DFT results

We ran SevenNet-0 (machine-learned potential) on LaY3Al4O12 (Im-3m) and found that its mean atomic volume is 10.5 Å3/atom.

We ran PET-MAD-S 1.6 (machine-learned potential) on W2MoGe3Si3 (Cm) and found that its mean atomic volume is 14.2 Å3/atom.

When Cs3K (Fm-3m) is calculated with WC (remark: doubtful: the pseudopotential, basis or grid may have caused an error), the mean atomic volume is 76.3 Å3/atom.

We ran DFT-PBE on SnTiO4 (Pmn21) and found that its mean atomic volume is 11.6 Å3/atom.

When Ga6P3SbAs2 (Pm) is calculated with DFT-r2SCAN, the mean atomic volume is 22.4 Å3/atom.

When InAlN2 (P3m1) is calculated with DFT-PBEsol, the mean atomic volume is 12.9 Å3/atom.

When SnSi4Ge5 (Cm) is calculated with optB88-vdW, the mean atomic volume is 23.6 Å3/atom.

We ran DFT-PBE on Sc2AlInO6 (R3) and found that its mean atomic volume is 11.4 Å3/atom.

When Fe8Co4Ni3Pd (Pmm2) is calculated with PET-OMat-S (machine-learned potential), the mean atomic volume is 11.6 Å3/atom.

We ran MACE-MPA-0 (machine-learned potential) on γ-Si3N4 (Fd-3m) and found that its mean atomic volume is 8.5 Å3/atom. In experiments on Si3N4 (P63/m), the volume is 10.39 Å³/atom (150 K, diffraction).

When CdMnTe2 (P-3m1) is calculated with MACE-MPA-0 (machine-learned potential), the mean atomic volume is 27.1 Å3/atom.

When Si5Ge3 (Cm) is calculated with DFT-PBEsol, the mean atomic volume is 22.0 Å3/atom.

We ran EAM (force field) on Fe2CoNi (P4/mmm) and found that its mean atomic volume is 11.5 Å3/atom.

We ran DFT (LDA) on GeSb2Te4 (R3m) and found that its mean atomic volume is 30.0 Å3/atom.

We ran PET-MAD-S 1.6 (machine-learned potential) on CuSe (F-43m) and found that its mean atomic volume is 20.0 Å3/atom. When CuSe (P63/mmc) is measured, the volume is 19.31 Å³/atom (diffraction).

We ran DFT-PBE on B1 HoS and found that its mean atomic volume is 21.7 Å3/atom. As measured, it has a volume of 20.40 Å³/atom (diffraction).